DFT results

Measurements on HfO2 (P21/c) find a volume of 11.53 Å³/atom (diffraction). At the HSE06 level, t-hafnium oxide shows an average volume per atom of 11.1 Å3/atom.

At the r²SCAN level, trigonal Lu3Hf2TiC4 (P-3m1) (remark: the magnetic order is undecided) shows a highest magnetic moment on any atom of 0.07 μB, a spontaneous magnetization of 0.02 T and an absolute value of the spin polarization at EF of 8 %.

At the PBEsol level, tetragonal CaIrSi (P4/nmm) shows a mass density of 7.48 g/cm^3, a formation energy ΔEcp relative to the most competing phases of 7 meV per atom and an electronic DOS g(EF) of 0.51 per eV per atom.

According to r²SCAN, the (001) face of orthorhombic Nb4Rh17Te4 (Amm2) has an Ead (intact H2O, r2SCAN) of -0.30 eV.

According to r²SCAN, orthorhombic VAuB (Cmcm) has a mass density of 12.05 g/cm^3, a formation energy ΔEcp relative to the most competing phases of 173 meV per atom, an atomization energy per atom of 5.17 eV atom⁻¹ and an electronic DOS g(EF) of 0.35 per eV per atom.

According to the study of doping limits (r²SCAN, against HSE06's band edges), zincblende GeSi has a VBM-referenced Fermi energy at the hole-doping limit of -1.50 eV and an n-type pinning energy below the CBM of -0.68 eV.

According to r²SCAN, triclinic Ta48MnSi15 (P1) has an average volume per atom of 16.8 Å3/atom.

According to an estimate of Ce³⁺'s light (r²SCAN+U ΔSCF and a learned potential's force constants), orthorhombic Cs3CaH5 (Immm) has an estimated Ce³⁺ Stokes shift of 0.32 eV and an estimated PL linewidth of each Ce(III) doublet component at room temperature of 324 meV.

At the r²SCAN level, rhombohedral YZrAs2 (R-3m) shows a magnetic moment of 0.00 μ_B/atom.

According to HSE06, Li3Ga5N6 (Cm) has a calculated energy band gap of 2.81 eV.

At the r²SCAN level, the (100) face of triclinic Ca3Ta2O8 (P-1) shows a surface formation energy of 0.95 J/m^2.

According to r²SCAN, the (312) surface of MgMo5Zn4Al10 (I4/m) has a surface formation energy of 1.92 J/m^2.

According to r²SCANh, TlCuZn12S14 (P1) has a magnetic moment of 0.00 μ_B/atom.

According to derived from HSE06, and from the study of self-trapping (r²SCAN, with the carrier's self-interaction removed), with any spin-orbit correction, orthorhombic tin tungstate (SnWO4) (Pnma) has a calculated bandgap with any SOC correction, minus the depth of the electron polaron level of 1.62 eV.

At the r²SCAN+rVV10 level, Mg3NiSbTe2 (R3m) shows a shear modulus G of 32 GPa and an E-modulus of 81 GPa.

At the r²SCAN level, triclinic Zn16(O2)2(OH)15F13 (P1) shows a magnetic moment of 0.00 μ_B/atom.

According to r²SCAN, hexagonal GeSiTe2 (P63mc) has a mass density of 5.20 g/cm^3, a formation energy ΔEcp relative to the most competing phases of 114 meV per atom, an atomization energy per atom of 3.25 eV atom⁻¹ and an electronic DOS g(EF) of 0.04 per eV per atom.

At the a learned potential, on a structure that the potential relaxed and DFT didn't level, orthorhombic CsTiTaO5 (Pnma) shows a volume after relaxation with a machine-learning interatomic potential instead of DFT of 15.20 Å3/atom, a MLFF formation energy E_form of the MLFF-optimised structure without DFT re-optimisation of -3.051 eV atom⁻¹ and a ΔE_MLIP vs. competing phases (MLIP-relaxed, not DFT-relaxed) of -8 meV per atom.

According to HSE06+D3, rhombohedral WBSe3 (R3m) has a calculated energy band gap of 1.60 eV.

According to r²SCAN, orthorhombic CsRbGd2O4 (Pmmn) has an enthalpy of formation of -2.83 eV atom⁻¹.

At the G0W0@r²SCAN level, scheelite-type calcium tungstate (start: r²SCAN) shows a lowest direct r2SCAN+G0W0 bandgap of 6.55 eV and a difference between the direct and fundamental band gaps (G0W0 from r2SCAN) of 0.00 eV.

At the r²SCAN level, monoclinic Ti4Ge3Si (P21/m) shows an enthalpy of formation of -0.66 eV atom⁻¹.

According to r²SCAN, orthorhombic CaLuYO4 (Pnma) has an enthalpy of formation of -3.64 eV atom⁻¹.

At the HSE06 level, monoclinic YWN3 (C2/c) shows an average volume per atom of 15.2 Å3/atom.

At the r²SCAN+rVV10 level, tetragonal Cs2SnWN4 (I-4) shows an average volume per atom of 20.5 Å3/atom.

At the HSE06 level, tetragonal BeAu2O4 (P4/nmm) shows a calculated direct gap Eg^dir of 3.17 eV and a calculated fundamental gap including spin–orbit effects of 3.04 eV.

At the HSE06 level, Be3Ta2N4 (P63/mmc) shows a calculated energy band gap of 1.62 eV.

According to r²SCAN+U, Cr8PaSn8As7O48 (C2) has a mass density of 6.28 g/cm^3.

According to r²SCAN, orthorhombic Ba3SrSn2RuO10 (Cmmm) has an enthalpy of formation of -2.38 eV atom⁻¹.

At the r²SCAN level, the (001) surface of WNiB (C2/m) (no spin) shows an E_vac − EF of 4.68 eV.

According to r²SCAN, the (01-11) face of trigonal MgAl2Ge2 (P-3m1) has a surface formation energy of 0.64 J/m^2.

According to r²SCAN+rVV10, CsAlTaSi2N5 (P3) has an enthalpy of formation of -1.24 eV atom⁻¹.